alpha-Sr2CrO4 (I4/mmm): calculated and measured properties

Néel temperature: calculated: r2SCAN linear response, Monte Carlo 82 K; r2SCAN 82 K | experiment: 112 K (roughly, by magnetisation, on a polycrystal); 117 K (K2NiF4 type, powder, muon spin rotation)
Lattice constant a: calculated: r2SCAN 3.785 Å; PBEsol 3.751 Å; PBE 3.808 Å | experiment: 3.819 Å (powder XRD)
Lattice constant c: calculated: PBE 12.73 Å; r2SCAN 12.65 Å; PBEsol 12.52 Å | experiment: 12.505 Å (powder XRD)